Q: What does r2SCAN+rVV10 give for ordered CdBiS₂I₀.₅Br₀.₅ (Cm, monoclinic) (remark: doubtful: it includes the strain energy of another functional's geometry)?
A: The energy of mixing ΔE_mix (reference states: CdBiS₂Br and CdBiS₂I, both in space group C2/m) is -1.005 meV atom⁻¹.

Task: estimate the DFT-PBE result for the (100) face of osmium(IV) sulfide (Pnnm, orthorhombic) (9.0 Å film) (remark: doubtful: it includes the strain energy of another functional's geometry).
Answer: surface energy 2.06 J m-2

Q: What does DFT-PBEsol give for the (110) face of ordered CuIn₀.₅Al₁.₅ (Fmm2, orthorhombic) (8.6 Å film)?
A: The mean nearest-neighbour distance is 2.517 Å, the film thickness t from the outermost nuclear positions is 7.221 Å and the closest atom–atom distance is 2.436 Å.

Q: What does DFT-PBE give for the (110) face of ReTaS₂Te₂ (Imm2, orthorhombic) (10.2 Å film) (remark: doubtful: it includes the strain energy of another functional's geometry)?
A: The surface energy is 0.43 J m-2.

Q: What does rSCAN give for wurtzite gallium(III) phosphide (P6₃mc, hexagonal)?
A: The ΔEf is -0.51 eV/atom.
When GaP (sphalerite, F-43m) is measured, the formation enthalpy is -24.4 kcal/mol, or -0.529 eV/atom (298 K, dissociation pressure).

Q: What does MACE-MPA-0 (machine-learned potential) give for Al₂Ga₄InYN₈ (Cm, monoclinic)?
A: The vt (polycrystal) is 3.584 km/s and the θD from elastic constants is 511.2 K.

Task: estimate the hybrid DFT (HSE06) result for ordered SnS₁.₂₅Te₀.₂₅Se₀.₅ (Cm, monoclinic).
Answer: calculated band gap 0.72 eV

Q: What does DFT-PBEsol give for a (111)-oriented film of copper (about 10 Å thick)?
A: The workfunction is 4.94 eV.

Q: What does DFT-PBEsol give for the (110) face of CoMn (Pm3̄m, cubic) (9.9 Å film)?
A: The mean nearest-neighbour distance is 2.377 Å, the film thickness t from the outermost nuclear positions is 8.016 Å and the closest atom–atom distance is 2.310 Å.

Q: What does r2SCAN+rVV10 give for the neutral Co vacancy (site 2 of 2) in ordered Ta₀.₅Nb₀.₅Co₃ (P6̄m2, hexagonal) (24-atom cell, from the pure elements)?
A: The formation enthalpy is 1.98 eV.

Task: estimate the B3LYP result for SnCdPbTeSe₂ (Cm, monoclinic) (remark: doubtful: it includes the strain energy of another functional's geometry).
Answer: energy of mixing ΔE_mix (reference states: PbCdSnTe₃ and PbCdSnSe₃, both in space group Cm) 8.852 meV atom⁻¹

Q: What does PBE+D3(BJ) give for a two-dimensional crystal of SnTiSe₄ (C2/m, monoclinic) (3 layers)?
A: The density of states within about 0.2 eV of the Fermi energy is 0.252 states/eV per atom.

Q: What does DFT-PBEsol give for the (101̄0) face of ReNbSi (P6̄2m, hexagonal) (17.8 Å film)?
A: The density of states within about 0.2 eV of the Fermi energy is 0.560 states/eV per atom.

Task: estimate the DFT-PBE result for a sheet of SnGeSe2 (Pmc21) (2 layers) (remark: doubtful).
Answer: electron affinity 3.28 eV

Q: What does SevenNet-l3i5 (machine-learned potential) give for the neutral B vacancy (next to 5 B and 1 P) in boron subphosphide (R3̄m, rhombohedral) (28-atom cell, P-rich)?
A: The formation enthalpy is 2.77 eV.

Task: estimate the DFT-PBEsol result for the (010) face of barium selenite (P2₁/m, monoclinic) (8.5 Å film).
Answer: mean nearest-neighbour distance 1.898 Å, film thickness t from the outermost nuclear positions 7.975 Å and closest atom–atom distance 1.692 Å

Task: estimate the MACE-MPA-0 (machine-learned potential) result for GeCSi14 (Pm).
Answer: ΔEf 0.11 eV/atom

Q: What does HSE06@PBE give for a two-dimensional crystal of ordered Cd₀.₅Zn₀.₅Cl₂ (C2/m, monoclinic) (3 layers)?
A: The valence band maximum below the vacuum level is 8.75 eV.

Task: estimate the PBE+D3(BJ) result for 3R-tungsten disulphide.
Answer: orientationally averaged electronic relative permittivity εr,∞ 11.78 and directionally averaged long-wavelength refractive index 3.433
In the lab, it shows an electronic permittivity of 6.8 (3R, along c, from reflectance at 0.83 um, at liquid-nitrogen temperature). In the lab, WS2 (P63/mmc) shows a refractive index of 3.75 (at 1550 nm, in the basal plane, spectroscopic ellipsometry).

Q: What does PET-MAD-S 1.6 (machine-learned potential) give for SnAlY₂Ge₂ (C2/m, monoclinic)?
A: The lowest q = 0 optical phonon frequency ν_opt (minus sign if imaginary) is 58.77 cm-1.

Task: estimate the SevenNet-l3i5 (machine-learned potential) result for the (100) face of ZnMg₅O₆ (C2/m, monoclinic) (12.7 Å film).
Answer: surface energy 0.86 J m-2

Q: What does SevenNet-0+D3(BJ) (machine-learned potential) give for δ-CdI₂O₆?
A: The cell volume per atom is 15.5 A^3/atom.
When CdI2O6 (P212121) is measured, the volume is 15.86 Å³/atom (diffraction).

Q: What does DFT-PBEsol give for the (11-20) surface of Sn2GeSeTe2 (P3m1) (6.4 Å film)?
A: The mean nearest-neighbour distance is 2.715 Å, the film thickness t from the outermost nuclear positions is 4.334 Å and the closest atom–atom distance is 2.561 Å.

Task: estimate the DFT-PBE result for a neutral N vacancy (site 4 of 8) in ScB7N8 (Cm) (48-atom cell) (remark: doubtful).
Answer: calculated largest eigenvalue gap in the neighborhood of the Fermi level 0.830 eV